AuSbTe in C2/c, No. 15 | HSE | calculated band gap 0.68 eV
Li2TlFeF6 in R-3 | r2SCAN+U (remark: the magnetic order is undecided) | net moment 0.00 μB per atom
Li3Ni2Si2 in R-3m, No. 166 | GGA-PBEsol | resistivity at 300 K 8.5 μΩ cm
L21 Fe2CoSi | r²SCAN | volume 11.2 Å³ per atom
ZnNi(CN)4 in Cmcm, no spin | r²SCAN | volume 16.6 Å³ per atom
ThCu2P2 in P-3m1, No. 164 | r2SCAN, of the electrons alone, at long wavelengths | refractive index 4.570 | birefringence 0.309
Te6O11Cl2 in P2_1, No. 4 | r²SCAN | volume 17.7 Å³ per atom [experimental value: Te6O11Cl2 (P21/m): volume 16.12 Å³/atom (diffraction)]
PmDyHg2 in Fm-3m, No. 225 | PBEsol, quasi-harmonic to first order | mean linear thermal expansion from 300 to 1000 K by PBEsol 13.6 10⁻⁶/K | mean linear thermal expansion at 300 K by PBEsol 13.5 10⁻⁶/K | mean Grüneisen parameter at 300 K by PBEsol 1.68 | thermal pressure coefficient at 300 K by PBEsol 2.81 MPa/K